| crystal | space group | system | method | remark | result | measured |
|---|---|---|---|---|---|---|
| GdMo2SbO9 | C2/c | - | DFT-r2SCAN | - | calculated least direct gap 3.48 eV | - |
| CsSb₄SnV₃ | P6/mmm, #191 | (0001) slab | r²SCAN+rVV10 | - | work function 2.0 eV | - |
| MgNi3C | Pm-3m | compare: mixture | RPBE against the same mixture | - | energy in RPBE above the mixture of its competing phases 64 meV per atom | - |
| La₂S₂Te | Pnma, #62 | - | DFT-r2SCAN | - | density 5.56 g/cm³; energy above competing phases 56 meV/atom; cohesive energy 5.50 eV/atom | - |
| CuSbTe₂ | P6₃mc, #186 | (101̄0) slab | r²SCAN+rVV10 | - | surface energy 0.4 J/m² | - |
| Be₃Te₄Zn | P3m1, #156 | (112̄0) slab | band alignment in G0W0 (on r²SCAN's bands) | - | ionisation energy by G0W0 5.90 eV; electron affinity by G0W0 at the most stable face 2.92 eV | - |
| Ba₂BiNbO₆ | Fm3̄m, #225 | - | DFT-HSE06 | - | calculated band gap 3.2 eV | Ba2BiNbO6 (double perovskite, R-3): band gap = 2.8 eV (film, 300 K, UV-vis-NIR absorption) |
| AlIr₂Mg₂ | I4/mmm, #139 | (001) slab | RPBE | - | adsorption energy of H by RPBE 0.02 eV; adsorption energy of CH3 by RPBE 1.00 eV; adsorption energy of H less that of CH3 by RPBE -0.98 eV | - |
| +1.5%-strained surface of NC–Si–O–Si–H dimers | - | - | DFT-PBE | - | strain and crowding energy 0.26 eV per dimer; ionisation energy 6.71 eV | - |
| Ni₁₂Sn₃Te₂ | Cmmm, #65 | - | DFT-r2SCAN | - | net magnetic moment 0.0 μB per atom | - |
| Al₈Ni₄Sc | I4/mmm, #139 | - | DFT-PBE | - | volume 14 Å³ per atom | - |
| Mo₅N₆ | P6₃/mcm, #193 | (112̄0) slab | DFT-r2SCAN | - | surface energy 2.2 J/m² | - |
| Si: the Si(001) surface with 2 N, 1 O and 1 H added, and 1 Si removed, structure e4631d | - | - | PBEsol | - | energy from the start -1.26 eV | - |
| K form of Al-substituted siliceous chabazite containing 3 Ge | - | - | r²SCAN-D4 | - | binding of N2 25.2 kJ/mol; binding of CO2 43.9 kJ/mol; largest sphere that passes 3.5 Å | - |
| RbPd5Pb3 | P4/mmm | - | DFT-r2SCAN | - | net magnetic moment 0.0 μB per atom | - |
| rocksalt NSc | - | (100) slab | DFT-PBE | - | surface energy 1.2 J/m² | - |
| BaGeLiNi | P2₁/m, #11 | (100) slab, no spin | DFT-PBE | - | surface energy 0.4 J/m² | - |
| Cs2NiF6 | Fm-3m | - | r²SCAN+U | - | calculated band gap 3.0 eV | - |
| Hf₂PS₂ | R3̄m, #166 | - | DFT-r2SCAN | - | net magnetic moment 0.0 μB per atom | - |
| B₂CdO₆Pb₂ | P3̄, #147 | - | DFT-r2SCAN | - | hole mass in the heaviest direction 3.61 mₑ; holes' distance to the next band at their edge 0.46 eV; electrons' least distance to the next band, among the states near their edge 0.69 eV; holes' least distance to the next band, among the states near their edge 0.09 eV; distance from the electrons' edge to the other spin's 0.00 eV; distance from the holes' edge to the other spin's 0.00 eV | - |
| Br₆K₂NaSc | R3, #146 | - | DFT-HSE06 | - | calculated least direct gap 4.75 eV | - |
| CuAlTe2 | P-4m2 | - | r²SCAN+D4 | - | density 5.40 g/cm³ | CuAlTe2 (chalcopyrite, I-42d): density = 5.5 g/cm³ |
| NdRh2Sb2 | P4/nmm | - | DFT-r2SCAN | 4f moments left out; the magnetic order is undecided | largest atomic moment 0.36 μB; magnetisation 0.04 T; size of the spin polarisation at Fermi level 3 %; lead of parallel spins over the best other order 0.0 meV per magnetic atom | - |
| TlSc2InSe4 | R-3m | (0001) surface, another cut | r²SCAN+rVV10 | may be polar | surface energy 0.7 J/m² | - |
| P₂Rh₂SbSn | P2₁, #4 | - | DFT-r2SCAN | - | volume 19 Å³ per atom | - |
| La₃Ni₄Si₄ | I4/mmm, #139 | - | r²SCAN+rVV10 | - | formation energy -0.7 eV per atom | - |
| Cd₃Cl₃P | Pm3̄m, #221 | - | DFT-HSE06 | - | calculated least direct gap 1.76 eV | - |
| AuN₂Zr₃ | Cmcm, #63 | (150) slab | DFT-r2SCAN | - | work function 3.1 eV | - |
| Ag₂NdSi₂ | I4/mmm, #139 | (112) slab | DFT-r2SCAN | - | work function 4.2 eV | - |
| Ba2La5Cu12 | P6/mmm | - | DFT-r2SCAN | - | formation energy -0.2 eV per atom | - |
| PbPdSr | Pnma, #62 | - | DFT-r2SCAN | - | formation energy -0.7 eV per atom | - |
| high-k/metal gate stack of TiC, 1.8 nm HfO₂ and 0.7 nm interfacial SiO₂ whose cap plane contains 1 Si, oxygen plane 2 N and contact plane 4 Hf | - | - | drift-diffusion with the PBEsol barrier (HSE06 oxide band edges) | - | threshold voltage -0.382 V | - |